DFT results

HSE06@PBE run on Sn2GeSSe5 (space group Cm), sheet, 3 layers finished: computed smallest valence-to-conduction band gap at the same k-point = 1.040 eV
DFT-PBE run on (11-20)-oriented N-phase NbNaO₃ surface, 8.2 Å thick finished: computed smallest valence-to-conduction band gap at the same k-point = 2.911 eV [measured: bulk NbNaO3 (Pbcm): smallest direct gap 4.45 eV (295 K, spectroscopic ellipsometry)]